Simulation summary

- NaLi₃H₄Se₄ (P2): PBEsol calculated lowest direct bandgap 2.620 eV
- cubic indium digermanate, -0.75% biaxial strain parallel to (111): r²SCAN hole conductivity effective mass (directional harmonic mean) 1.874 m₀, total energy per atom referenced to zero strain 1.410 meV/atom, average in-plane normal stress (+ tensile, − compressive) -2.506 GPa
- RhSi4O10 (P4/ncc): DD-r²SCANH largest on-site spin moment 1.711 μ_B
- Hf2S3 (C2/m): WC average DOS within approximately ±0.2 eV of the Fermi level 0.398 states/eV per atom
- Nb₂Ti₂BiSb (I4mm): HSE06 min. optical phonon freq. at Γ (imag. as negative) 84.12 1/cm
- Al₂PAs (R3m): SevenNet-0 (machine-learned potential) average volume per atom 22.1 Å³/atom
- TaTi₅O₁₂ (C2/m): PBEsol E_f -3.10 eV/atom
- Cu₂Ge (P4/nmm): TM (remark: doubtful: it includes the strain energy of another functional's geometry) ΔE (vs. Fm3̄m phase) -155.3 meV/atom
- AuTl (Pnma): LDA (remark: doubtful: it includes the strain energy of another functional's geometry) E_f 0.03 eV/atom
- InGa₃N₃Sb (Cm), +2.4% biaxial strain parallel to (001): r²SCAN longest In bond length in the first coordination shell 2.450 Å, ε⊥ (normal to the (001) plane) -2.625 %
- TaNb₂Ni₂Al₇ (Cm), +2% biaxial strain parallel to (100): v2-sregTM average DOS within approximately ±0.4 eV of the Fermi level 0.631 states/eV per atom
- SiZrTi₂O₈ (P422): HSE06 absorption edge at α = 10 μm⁻¹ 4.351 eV, R at 589 nm 18.02 %, 589 nm refractive index 2.475, k at 589 nm 0.000, 193 nm refractive index 2.917, k at 193 nm 1.222
- CaSe₂ (C2/c): HSE06 (remark: doubtful) conduction-band effective mass 0.20 m₀
- VCoGe₂ (P4/nmm): SevenNet-0 (machine-learned potential) (remark: doubtful: it relaxed to a cell whose proportions differ from the given one's by over 8%) second-order elastic constant C44 27.27 GPa, Poisson's ratio (Hill) 0.408, longitudinal sound speed in the polycrystalline material 4.717 km/s, transverse elastic wave velocity in the polycrystal 1.860 km/s, elastic Debye temperature θD 261.5 K
- LiLa₂AgO₂S₂ (P4̄m2): EV93 calculated lowest direct bandgap 2.690 eV
- Na₂TeF₆ (P312): DSH median photon energy hν for optical transitions 12.71 eV
- Cd₅SnS₅Se (Cm), cell parameters taken from Cd₅ZnS₅Se: r²SCAN hole conductivity effective mass (directional harmonic mean) 1.732 m₀
- TaFe₂ (Fd3̄m): r²SCAN+rVV10 calculated E_gap 0.00 eV [expt.: TaFe2 (P63/mmc): band gap 0 eV (metallic, no gap)]
- Rb₂KAu₃Bi₂ (R3̄m): HSE06 (remark: doubtful: it includes the strain energy of another functional's geometry) E_f -0.39 eV/atom
- Nb₂WReS₈ (Pmm2): rVV10 min. optical phonon freq. at Γ (imag. as negative) 25.31 1/cm
- W₃ZrS₇Te (P3m1): TM (remark: doubtful: the average over energy may be far from the value at the Fermi level itself, and can even change the other way) average DOS within approximately ±0.4 eV of the Fermi level 0.160 states/eV per atom
- Au₄Ag₂Bi₃ (C2/m): PET-OMAD-S (machine-learned potential) bulk elastic modulus 89 GPa
- CuAgPO3 (Pc): PBEsol (remark: doubtful) hole conductivity effective mass (directional harmonic mean) 1.862 m₀
- Ta₂W₃N₅ (Amm2), +1% biaxial strain parallel to (001): PBEsol average volume per atom 10.5 Å³/atom